Simulation summary

Q: What does HSE06@PBE give for the (11-20) surface of 4H-ZnS (film 5.8 angstroms in thickness)?
A: The calculated energy gap is 3.7 eV.
When bulk ZnS (4H, P63mc) is measured, the band gap is 3.85 eV.

Q: What does PBEsol give for the (11-20) surface of TiAs (P6$_{3}$/mmc) (film 7.2 angstroms in thickness)?
A: The calculated energy gap is 0.0 eV.

Task: estimate the r²SCAN+rVV10 result for the (100) surface of AuIn$_{2}$ (P4/nmm) (film 3.5 angstroms in thickness).
Answer: calculated energy gap 0.0 eV
Experiment gives bulk AuIn2 (Fm-3m) a band gap of 0 eV (a metal, no gap).

Task: estimate the PBE0@PBE result for InAlO$_{3}$ (C2/m).
Answer: calculated energy gap 5.0 eV

Q: What does HSE06 give for galena (PbS)?
A: The calculated energy gap is 0.9 eV.
Experimentally, PbS (Fm-3m) has a band gap of 0.4 eV (298 K).

Q: What does r2SCAN give for the (010) surface of PtPdSi$_{2}$ (P2$_{1}$/m) (film 5.3 angstroms in thickness)?
A: The calculated energy gap is 0.0 eV.

Task: estimate the r2SCAN result for a 2D sheet of Hf$_{2}$ZrS$_{6}$.
Answer: calculated energy gap 1.6 eV

Q: What does HSE06@PBE give for the (11-20) surface of MgHgSeTe (R3m) (4.4 Å film)?
A: The calculated energy gap is 2.8 eV.

Task: estimate the r2SCAN result for HgPb$_{2}$Sn (Cm).
Answer: calculated energy gap 0.0 eV

Q: What does HSE06@PBE give for the (010) surface of Na2Zn2S3 (P21/c) (7.1 Å film)?
A: The calculated energy gap is 3.5 eV.
Measurements on bulk Na2Zn2S3 (C2/c) find a band gap of 3.6 eV (powder, diffuse reflectance).

Task: estimate the HSE06@PBE result for a 2D sheet of α-MoCl$_{3}$ (1 ML) (remark: doubtful: the step to a band edge, which was taken from another method's bands, may not hold here).
Answer: calculated energy gap 1.7 eV

Q: What does HSEsol give for the (101) surface of Bi$_{2}$O$_{2}$Se (I4/mmm) (film 3.7 angstroms in thickness)?
A: The calculated energy gap is 2.4 eV.

Task: estimate the GW (G0W0@PBE) result for ScIn3N4 (Pm-3m).
Answer: calculated energy gap 0.4 eV

Q: What does HSE06@PBE give for the (110) surface of cubic K$_{3}$Sb (Fm-3m) (film 11.9 angstroms in thickness)?
A: The calculated energy gap is 0.9 eV.
Measurements on K3Sb (cubic, Fm-3m) find a band gap of 1.4 eV (p-type).

Task: estimate the PBE+D3(BJ) result for a sheet of Sb2Te3 (Pnma) (2 layers).
Answer: calculated energy gap 0.6 eV
As measured, bulk Sb2Te3 (tetradymite, R-3m) has a band gap of 0.3 eV (298 K).

Task: estimate the LDA+SOC result for a 2D sheet of ordered GaSe$_{0.5}$S$_{0.5}$ (P6$_{3}$mc) (1 ML).
Answer: calculated energy gap 2.1 eV

Q: What does PBEsol give for the (100) surface of monoclinic InGaO3 (C2/m) (12.7 Å film)?
A: The calculated energy gap is 1.8 eV.
In the lab, bulk InGaO3 (β-Ga2O3 type, C2/m) shows a band gap of 3.3 eV (approximate).

Task: estimate the r2SCAN result for ordered Ga$_{0.25}$Al$_{0.75}$Sb$_{0.25}$As$_{0.75}$ (Amm2).
Answer: calculated energy gap 0.5 eV

Q: What does HSE06@PBE give for the (11-20) surface of Al$_{2}$CS (R3m) (film 6.9 angstroms in thickness)?
A: The calculated energy gap is 2.0 eV.

Task: estimate the LDA result for the (001) surface of Ga2Al2SiO8 (C2/m) (14.9 Å film).
Answer: calculated energy gap 1.7 eV

Q: What does GW (G0W0@PBE) give for ordered Mg$_{0.5}$Zn$_{0.5}$O (Pmc2$_{1}$)?
A: The calculated energy gap is 3.6 eV.
Experiment gives Mg0.5Zn0.5O (alloy, P63mc) a band gap of 4.5 eV (film).

Q: What does HSE06@PBE give for the (010) surface of ordered Si$_{0.5}$Ge$_{0.5}$O$_{2}$ (Cmmm) (film 12.4 angstroms in thickness)?
A: The calculated energy gap is 3.9 eV.

Q: What does optB86b-vdW give for SbVSe$_{4}$ (P2/m)?
A: The calculated energy gap is 0.0 eV.

Q: What does PBE give for the (100) surface of ordered GaAs$_{0.2}$Sb$_{0.8}$ (I-4m2) (film 8.7 angstroms in thickness)?
A: The calculated energy gap is 0.4 eV.
Experimentally, bulk GaAs0.2Sb0.8 (alloy, F-43m) has a band gap of 0.68 eV (polycrystal, 300 K, optical).

Task: estimate the PBEsol result for the (110) surface of MgCdTe2 (I-42d) (4.6 Å film).
Answer: calculated energy gap 2.4 eV

Task: estimate the PBEsol result for the (11-20) surface of ordered Hf$_{0.5}$Ti$_{0.5}$N (P-6m2) (film 7.6 angstroms in thickness).
Answer: calculated energy gap 0.0 eV

Q: What does HSE06@PBE give for the (11-20) surface of ordered In$_{0.5}$Ga$_{0.25}$Al$_{0.25}$N (P3m1) (film 8.4 angstroms in thickness)?
A: The calculated energy gap is 1.8 eV.

Q: What does r²SCAN+D3(BJ) give for ordered Sn$_{0.5}$Si$_{0.5}$O$_{2}$ (P2$_{1}$)?
A: The calculated energy gap is 3.1 eV.

Task: estimate the vdW-DF-cx result for the (010) surface of ordered In$_{0.75}$Ga$_{0.25}$Sb (Cm) (film 11.5 angstroms in thickness).
Answer: calculated energy gap 0.5 eV

Task: estimate the WC result for the (110) surface of PdAsSe (P2$_{1}$3) (film 4.3 angstroms in thickness) (remark: doubtful: the gap is so narrow that the bands may be crossed or inverted).
Answer: calculated energy gap 0.1 eV

Task: estimate the HSE06 result for the (100) surface of Al$_{3}$As$_{2}$Sb (Imm2) (film 6.2 angstroms in thickness).
Answer: calculated energy gap 0.7 eV

Task: estimate the PBE result for the (100) surface of GaAl$_{2}$As$_{3}$ (Imm2) (film 12.1 angstroms in thickness).
Answer: calculated energy gap 1.0 eV